Computed values

Within GGA-PBEsol, a Si-on-Ge substitution (Si_Ge) (5-fold site) in tetragonal Ni2ZrGe2 (No. 129) (1 in 16) is found to have a mean density of states in a window of roughly ±0.4 eV centred on EF of 0.532 states/eV per atom.

Within GGA-PBEsol, Ba7Bi3O2 (I4/mmm) is found to have a mean density of states in a window of roughly ±0.4 eV centred on EF of 0.452 states/eV per atom.

Within r²SCAN+SOC, Be substituting for Si in B20 CoSi (P213) (25% Be) is found to have a total spin moment per cell of 2.059 μB, a largest local magnetic moment (spin contribution) of 0.633 μB and a largest magnitude of the atomic orbital moment μL of 0.018 μB.

Within GGA-PBEsol, orthorhombic EuIn2 (No. 74) is found to have a mean atomic volume of 26.7 Å³/atom. Experimentally, EuIn2 (P63/mmc) has a volume of 28.11 Å³/atom (diffraction).